compound & space group & system & theory & remark & highest-frequency Γ mode without LO–TO splitting [cm⁻¹] & lab value \\
\hline
In$_{2}$CO & R3m, rhombohedral & - & SevenNet-l3i5 (machine-learned potential) & without LO-TO splitting & 623 & - \\
CdFeC2O6 & R-3 & - & PET-OMat-S (machine-learned potential) & without LO-TO splitting & 1363 & - \\
HfSnSSe$_{3}$ & P3m1, trigonal & - & PET-OMAD-S+D3(BJ) (machine-learned potential) & without LO-TO splitting & 291 & - \\
ordered TiSi$_{0.5}$Ge$_{0.5}$ & P2/m, monoclinic & - & PBEsol & without LO-TO splitting & 353 & - \\
K$_{2}$SrH$_{2}$Br$_{2}$ & P4/mmm, tetragonal & under 4 GPa pressure & PBE+D3(BJ) & without LO-TO splitting & 1473 & - \\
ordered Hf$_{0.5}$Ti$_{0.5}$O$_{2}$ & Pmmn, orthorhombic & - & PBEsol & without LO-TO splitting & 738 & - \\
Fe$_{2}$Pt$_{3}$Pd$_{3}$ & P4mm, tetragonal & - & SevenNet-l3i5 (machine-learned potential) & without LO-TO splitting & 214 & - \\
rutile SnO2 & P42/mnm & at 4.5 GPa & rigid-ion Morse (force field) & without LO-TO splitting & 885 & SnO2 (rutile, P42/mnm) at ambient pressure: highest zone-centre phonon = 779.2 cm⁻¹ (powder, Raman) \\
ordered Hf$_{0.5}$Zr$_{0.5}$O$_{2}$ & I$\bar{4}$m2, tetragonal & - & PBEsol & without LO-TO splitting & 639 & - \\
rhombohedral LaAlO$_{3}$ & - & under uniaxial strain of +0.75% in the [11$\bar{2}$0] direction & MACE-MPA-0 (machine-learned potential) & without LO-TO splitting & 712 & - \\
AgCuCl$_{2}$ & P3m1, trigonal & - & GFN1-xTB (tight binding) & without LO-TO splitting & 261 & - \\
ordered AlP$_{0.5}$Sb$_{0.5}$ & P$\bar{4}$m2, tetragonal & under uniaxial strain of -1.2% in the [100] direction & PBE & without LO-TO splitting & 380 & - \\
ordered GeS$_{0.6}$Te$_{0.4}$ & R$\bar{3}$m, rhombohedral & - & SevenNet-l3i5 (machine-learned potential) & without LO-TO splitting & 258 & - \\
NbMoCo$_{6}$ & P4/mmm, tetragonal & - & PET-OMat-S (machine-learned potential) & without LO-TO splitting & 246 & - \\
MgCuSbBr & P4/mmm, tetragonal & - & PET-OMat-S (machine-learned potential) & without LO-TO splitting & 207 & - \\
MgIr$_{2}$Al & Fm$\bar{3}$m, cubic & - & r2SCAN & without LO-TO splitting & 370 & - \\
2H-BaMnO$_{3}$ & P6$_{3}$/mmc, hexagonal & - & PBE & without LO-TO splitting & 641 & highest zone-centre phonon = 663 cm⁻¹ (powder, 300 K, IR reflectivity) \\
B1 SiC & - & - & PET-MAD-S 1.6 (machine-learned potential) & without LO-TO splitting & 408 & SiC (3-layer polytype, F-43m): highest zone-centre phonon = 795 cm⁻¹ (Raman) \\
LuGaO3 & C2/m & - & SevenNet-0 (machine-learned potential) & without LO-TO splitting & 687 & - \\
ordered GaP$_{0.5}$As$_{0.5}$ & P3m1, trigonal & under 3 GPa pressure & PBE & without LO-TO splitting & 362 & - \\
WSeTe & - & sheet, +2.25% uniaxial strain along a shortest lattice vector & CHGNet 0.3.0 (machine-learned potential) & without LO-TO splitting & 228 & - \\
AuInTeSe & R3m, rhombohedral & - & PET-OMAD-S (machine-learned potential) & without LO-TO splitting & 142 & - \\
PbHgS2 & P-4m2 & - & PBE & without LO-TO splitting & 237 & - \\
ordered Sn$_{0.25}$Si$_{0.25}$Ge$_{0.5}$ & P3m1, trigonal & - & r2SCAN & without LO-TO splitting & 385 & - \\